1. PbGe2S3 in Immm: MACE-MPA-0 (machine-learned potential) mean atomic volume 23 Å³ per atom
2. Ge3Si3N8 in R3, +1.5% uniaxial strain along [0001]: BLYP electron effective mass m* 0.36 m_0
3. BiFeO3 in R3c, -1% biaxial strain in the (0001) plane: GGA-PBEsol (remark: not the ground state) net magnetic moment μ 0.6 μB per atom; vs lab value: BiFeO3 (perovskite): saturation moment per atom = 0.01 μB (in a saturating field, 5 K, weak ferromagnetism of canted antiferromagnet, epitaxial film, SQUID magnetometry)
4. hexagonal Be3AlPBi2 in P-6m2, 2 GPa: GGA-PBE density of electronic states g(E) within roughly 0.2 eV on either side of the Fermi level 0.237 states/eV per atom
5. B2 PdAl, 10 GPa: r²SCAN density of electronic states g(E) within roughly 0.2 eV on either side of the Fermi level 0.290 states/eV per atom, average band velocity magnitude at EF 10.54 10⁵ m/s, melting point 2245 K; vs lab value: PdAl (Pm-3m) at ambient pressure: melting point = 1918 K
6. hexagonal La2Ni8AlGa in P-6m2, applied [1-100]–[0001] shear of +6.75%: GGA-PBEsol mean distance to the closest neighbouring atom 2.449 Å, min. Ga–1NN distance 2.351 Å, first-shell Ga bond distance (max.) 2.537 Å
7. Ba2CaAs2 in Cmc21, +2.4% biaxial strain in the (001) plane: PBE+D3 hole conductivity effective mass (directional harmonic mean) 0.547 m_0
8. orthorhombic HfWSi4 in Amm2: PW91 (remark: doubtful: it includes the strain energy of another functional's geometry) ΔHf -0.2 eV per atom
9. AlB2-type ScB2 in P6/mmm: r²SCAN lowest optical phonon frequency at Γ (imaginary shown as negative) 418.8 1/cm
10. half-Heusler ZrCoSb: HSE calculated E_gap 1.6 eV
11. orthorhombic GeSiO4 in C2221, +2% strain along the [001] axis, no transverse cell relaxation: GGA-PBEsol mean distance to the closest neighbouring atom 1.661 Å, min. Ge–1NN distance 1.759 Å, first-shell Ge bond distance (max.) 1.761 Å
12. PtCo3V2Si2 in Pm: r²SCAN density of electronic states g(E) within roughly 0.2 eV on either side of the Fermi level 0.598 states/eV per atom
13. Co3NiCu2 in Cm, +2% uniaxial strain along [010], other dimensions held: GGA-PBE mean distance to the closest neighbouring atom 2.456 Å, min. Co–1NN distance 2.412 Å, first-shell Co bond distance (max.) 2.601 Å
14. monoclinic ZrPtS4 in P2/m: PBE+D3(BJ) calculated smallest direct gap 0.798 eV
15. WSSe, 2D sheet: GGA-PBE ionization potential (IP) 5.4 eV
16. A-type Y2O3 in P-3m1, 2.5 GPa: PBE+SOC calculated smallest direct gap 4.551 eV; vs lab value: Y2O3 (cubic, Ia-3) at ambient pressure: band gap = 5.6 eV
17. cubic Nb3Mn2Si in Fd-3m: GGA-PBE ΔHf -0.3 eV per atom
18. tetragonal La2RuAlO6 in P4/mmm, 2.5 GPa: GGA-PBEsol density of electronic states g(E) within roughly 0.2 eV on either side of the Fermi level 0.348 states/eV per atom, spin polarization P close to the Fermi level -4.62 %
19. orthorhombic SnSiO4 in Cmmm: LDA (remark: without LO-TO splitting) highest phonon wavenumber at q = 0 (without LO–TO splitting) 847 1/cm
20. monoclinic FeNiS4 in P2/m, +1% strain along the [100] axis, no transverse cell relaxation: LDA mean distance to the closest neighbouring atom 2.190 Å, min. S–1NN distance 2.117 Å, first-shell S bond distance (max.) 2.305 Å
21. trigonal Ta2N in P-31m, ε_[0001] = +1.2%, uniaxial: GGA-PBE length of lattice vector a 5.295 Å, cell parameter along the c axis 5.021 Å, crystal density 15.36 g/cc, mean distance to the closest neighbouring atom 2.161 Å, min. Ta–1NN distance 2.157 Å, first-shell Ta bond distance (max.) 2.175 Å; vs lab value: unstrained Ta2N (hexagonal L'3, P63/mmc): density = 15.86 g/cm³ (X-ray density); unstrained Ta2N (trigonal, P-31m): a = 5.255, c = 4.919 Å
22. orthorhombic W3Ta3PtAg in Pmmm: PET-MAD-S 1.6 (machine-learned potential) lowest optical phonon frequency at Γ (imaginary shown as negative) 58.73 1/cm
23. Cr3S4, 2D sheet: RPBE work function 5.2 eV
24. cubic FeAl in Pm-3m, ε_[001] = -2%, uniaxial: RPBE density of electronic states g(E) within roughly 0.2 eV on either side of the Fermi level 1.151 states/eV per atom, average band velocity magnitude at EF 2.908 10⁵ m/s, spin polarization P close to the Fermi level -78.17 %, maximum spin magnetic moment on a single atom 0.771 μB, E_strain 2.275 meV/atom, uniaxial stress (tension positive) -2.805 GPa; vs lab value: unstrained FeAl (Pm-3m): ordered moment = 0 μB (for Fe)